Computed values

RbLi6SbO6 in R-3m
functional: HSE06 hybrid DFT
calculated least direct gap: 5.21 eV
calculated band gap with spin-orbit coupling: 5.21 eV
calculated least direct gap with spin-orbit coupling: 5.21 eV

CdZn4Se5 in I-4m2
functional: GW (G0W0 from r2SCAN)
calculated least direct gap: 2.38 eV
quasiparticle weight at valence top: 0.78
quasiparticle weight at conduction bottom: 0.81
calculated band gap with spin-orbit coupling: 2.27 eV
calculated least direct gap with spin-orbit coupling: 2.27 eV
observed: Cd0.2Zn0.8Se (alloy, zincblende, F-43m): band gap = 2.37 eV (film, 300 K, spectroscopic ellipsometry)